Simulation summary

AlB4NSb4 (space group #160) (at 5 GPa) was studied in SG4 (remark: doubtful: it relaxed to a cell whose proportions differ from the given one's by over 8%), where its density of states N(E) averaged over approximately E_F ± 0.2 eV equals 0.333 states/eV per atom.
Within PBEsol, AgHf4In3 (space group #139) (+2% isotropic strain within the (100) plane) is found to have a density of states N(E) averaged over approximately E_F ± 0.2 eV of 0.771 states/eV per atom, a strain energy per atom of 6.912 meV atom⁻¹ and an average in-plane normal stress (+ tensile, − compressive) of 2.630 GPa.
Ba2CuO6U (space group #225) was studied in SOGGA11, where its density of states N(E) averaged over approximately E_F ± 0.2 eV equals 0.729 states/eV per atom.
OSiZr3 (space group #63) was studied in r2SCAN, where its density of states N(E) averaged over approximately E_F ± 0.2 eV equals 0.322 states/eV per atom.
Within rev-vdW-DF2, BaGaPd2 (space group #166) is found to have a density of states N(E) averaged over approximately E_F ± 0.2 eV of 0.478 states/eV per atom and an avg. Fermi velocity v_F of 5.147 10⁵ m/s.
Within r2SCAN-L, OsPt3Si4Y2 (space group #115) ((001) in-plane biaxial strain of +2.4%, no out-of-plane cell relaxation) is found to have a density of states N(E) averaged over approximately E_F ± 0.2 eV of 0.310 states/eV per atom.
Within PBEsol, L21 AlCo2Nb is found to have a density of states N(E) averaged over approximately E_F ± 0.2 eV of 0.377 states/eV per atom, an avg. Fermi velocity v_F of 2.961 10⁵ m/s, a spin polarization near the Fermi level of 41.80 % and a highest spin magnetic moment among all atomic sites of 0.994 Bohr magnetons. In experiments on AlCo2Nb (Fm-3m), the ordered moment is 0.67 μB (for Co).
Ag3La4Rh (space group #25) (-2.25% isotropic strain within the (100) plane) was studied in r2SCAN, where its density of states N(E) averaged over approximately E_F ± 0.2 eV equals 0.855 states/eV per atom, its strain energy per atom equals 6.440 meV atom⁻¹ and its average in-plane normal stress (+ tensile, − compressive) equals -1.616 GPa.